DFT results

HSE12s run on intermetallic ZrRh (Pnma, #62) finished: volume per atom = 17.8 Å^3/atom; vs lab value: volume = 19.66 Å³/atom (diffraction)